compound; space group; system; method; computed E_gap [eV]; observed
Al2SiO5; Cmcm; -; HSE06; 7.7; Al2SiO5 (Pnma): band gap = 9.1 eV (single crystal, XPS valence edge plus core-level electron energy loss onset)
dehydroxylated pyrophyllite (Al2Si4O11); -; -; HSE06+D3(BJ); 6.2; -
elemental silicon; Ia-3, No. 206; external pressure of 1.5 GPa; LDA (VWN); 0.0; Si (Ia-3) at ambient pressure: band gap = 0.03 eV (far-infrared transmission)
TiVGe; I4/mmm, No. 139; -; r²SCAN+rVV10; 0.0; -